| Compound | Space group | Functional | Result | experimental value |
|---|---|---|---|---|
| 1T-hafnium disulfide | - | HSE06 | calculated minimum direct band gap 2.72 eV; calculated E$_{g}$^SOC 1.69 eV | band gap = 2.0 eV (indirect) |
| ScGaO3 | P63cm | r²SCAN | calculated minimum direct band gap 4.00 eV | - |
| Ca$_{3}$AlN$_{3}$ | P6$_{3}$/m | HSE06 | calculated minimum direct band gap 1.78 eV | - |
| BaPt2S3 | P41212 | HSE06 | calculated minimum direct band gap 2.24 eV; calculated E$_{g}$^SOC 2.05 eV; density 7.20 g/cc; energy above the convex hull of competing phases -5 meV atom⁻¹ | - |
| beta-GeSe2 | P21/c | HSE06+D3 | calculated minimum direct band gap 2.44 eV; density 4.61 g/cc; energy above the convex hull of competing phases 17 meV atom⁻¹ | band gap = 2.5 eV (crystalline), density = 4.39 g/cm³ (layered, α-GeS2 type) |
| CuZn3InS5 | C2221 | HSE06 | calculated minimum direct band gap 2.01 eV; calculated E$_{g}$^SOC 2.01 eV; density 4.31 g/cc; energy above the convex hull of competing phases 3 meV atom⁻¹ | - |
| CaGaLaO6Ti | Pc, no. 7 | r²SCAN+U | calculated minimum direct band gap 3.93 eV | - |
| CaNbO$_{4}$ | P$\bar{1}$ | HSEsol | calculated minimum direct band gap 4.82 eV; calculated E$_{g}$^SOC 4.78 eV; density 3.96 g/cc; energy above the convex hull of competing phases 58 meV atom⁻¹ | - |
| LaHfSbO6 | P312 | HSE06 | calculated minimum direct band gap 5.30 eV; calculated E$_{g}$^SOC 5.25 eV; density 6.86 g/cc; energy above the convex hull of competing phases 31 meV atom⁻¹ | - |
| YCu$_{3}$Te$_{3}$ | R$\bar{3}$ | HSE06 | calculated minimum direct band gap 1.77 eV | YCu3Te3 (trigonal, P-3): band gap = 0.72 eV (thermal gap from conductivity) |
| Cd2TeO5 | C2/c | HSE06 | calculated minimum direct band gap 2.29 eV; calculated E$_{g}$^SOC 2.29 eV | - |
| Cu$_{2}$MgSiSeS$_{3}$ | Cm | HSE06 | calculated minimum direct band gap 2.73 eV; calculated E$_{g}$^SOC 2.72 eV | - |
| RbGaO2 | Pbca | HSE06 | calculated minimum direct band gap 4.89 eV | - |
| SrHfGeO5 | C2/c | HSE06 | calculated minimum direct band gap 5.47 eV; calculated E$_{g}$^SOC 5.46 eV | - |
| Sr$_{2}$RhO$_{3}$ | Immm | r²SCAN | calculated minimum direct band gap 0.21 eV | - |
| Y$_{7}$ScO$_{12}$ | C2/c | HSE06 | calculated minimum direct band gap 5.57 eV | - |
| ZnZrN$_{2}$ | I4$_{1}$/amd | HSE06 | calculated minimum direct band gap 2.55 eV; calculated E$_{g}$^SOC 1.79 eV | - |
| RbIn3O5 | Pnma | HSE06 | calculated minimum direct band gap 3.05 eV; calculated E$_{g}$^SOC 3.05 eV; density 6.17 g/cc; energy above the convex hull of competing phases -9 meV atom⁻¹ | - |
| Ca$_{12}$IrV$_{7}$O$_{32}$ | P1 | HSE06 | calculated minimum direct band gap 2.78 eV | - |
| CsV3O8 | P21/m | HSE06 | calculated minimum direct band gap 3.57 eV; calculated E$_{g}$^SOC 3.45 eV | - |
| M'-type gadolinium tantalate | - | HSE06 | calculated minimum direct band gap 6.09 eV | - |
| carlfriesite (CaTe$_{3}$O$_{8}$) | - | HSE06 | calculated minimum direct band gap 3.77 eV | - |
| cubic barium stannate | Pm$\bar{3}$m | HSE06 | calculated minimum direct band gap 2.95 eV | smallest direct gap = 3.1 eV (cubic perovskite, single crystal, optical transmission) |
| C40 molybdenum disilicide | - | HSE06 | calculated minimum direct band gap 1.11 eV | - |